DFT results

A neutral Zn-site vacancy (V_Zn) (site 2 of 4) in Zn₄Mg₄S₇Se in No. 156 (48-atom cell) was studied in HISS, where its calculated widest gap near the Fermi level equals 2.951 eV, its calculated gap between filled and empty levels equals 0.129 eV, its net spin moment of the cell equals 2 μB and its largest spin moment on one atom equals 0.398 μB. A neutral Ti self-interstitial (Tiᵢ) in TiZrGe₄O₁₂ in No. 5 (36-atom cell) was studied in r2SCAN0, where its calculated widest gap near the Fermi level equals 4.128 eV, its calculated gap between filled and empty levels equals 4.128 eV, its net spin moment of the cell equals 0.000 μB and its largest spin moment on one atom equals 0.738 μB. Within DD-RSH-CAM, CsRb3Cu2P2 in Pm is found to have a calculated widest gap near the Fermi level of 2.233 eV and a calculated gap between filled and empty levels of 2.233 eV. scheelite-type VYO₄ in No. 88 was studied in optB88-vdW, where its calculated widest gap near the Fermi level equals 2.932 eV and its calculated gap between filled and empty levels equals 2.932 eV. In the lab, VYO4 (I41/amd) shows a band gap of 3.8 eV. NbSeBr₃ in No. 13 was studied in HSE06+SOC, where its calculated widest gap near the Fermi level equals 1.734 eV and its calculated gap between filled and empty levels equals 1.734 eV. W incorporated on the Cr sublattice (W_Cr) (site 1 of 2) in AgBiCr₂O₈ (silver bismuth chromium oxide) in No. 82 (1 in 8) was studied in HSE06 hybrid DFT, where its calculated widest gap near the Fermi level equals 2.535 eV and its calculated gap between filled and empty levels equals 2.535 eV. Within HLE17, a neutral As-on-Sb antisite in Al4P2AsSb in Amm2 (48-atom cell) is found to have a calculated widest gap near the Fermi level of 1.659 eV and a calculated gap between filled and empty levels of 1.659 eV. As substituting for In in chalcopyrite CuInS2 in I-42d (1 in 8) was studied in r2SCAN0, where its calculated widest gap near the Fermi level equals 2.007 eV and its calculated gap between filled and empty levels equals 2.007 eV. Experimentally, undoped CuInS2 (chalcopyrite, I-42d) has a band gap of 1.53 eV. Within GGA-PBEsol, neutral Zn on the S site (Zn_S) (next to 1 Mg and 3 Zn) in MgCdZn₆S₈ (magnesium cadmium zinc sulfide) in No. 111 (32-atom cell) is found to have a calculated widest gap near the Fermi level of 1.352 eV and a calculated gap between filled and empty levels of 0.000 eV. Neutral In on the Sc site (In_Sc) in Sc₂In₃GaN₆ (scandium indium gallium nitride) in No. 12 (36-atom cell) was studied in DD-PBE0 (remark: doubtful: the cells may differ in a second way, such as a distortion that only some of them made, so their differences needn't come from the stated change), where its calculated widest gap near the Fermi level equals 1.294 eV and its calculated gap between filled and empty levels equals 1.294 eV. Within HSE06 hybrid DFT, Cl incorporated on the F sublattice (Cl_F) (site 3 of 4) in BaMgF₄ (barium magnesium fluoride) in No. 36 (12.5% Cl) is found to have a calculated widest gap near the Fermi level of 7.396 eV and a calculated gap between filled and empty levels of 7.396 eV. When undoped BaMgF4 (Cmc21) is measured, the optical gap is 9.5 eV (absorption onset from transmission and excitation spectra). Within HSE06 hybrid DFT, Si incorporated on the N sublattice (Si_N) (site 2 of 6) in In₂GaAl₃N₆ (indium gallium aluminum nitride) in No. 6 (4.17% Si) is found to have a calculated widest gap near the Fermi level of 1.050 eV, a calculated gap between filled and empty levels of 1.050 eV, a net spin moment of the cell of 1 μB and a largest spin moment on one atom of 0.220 μB.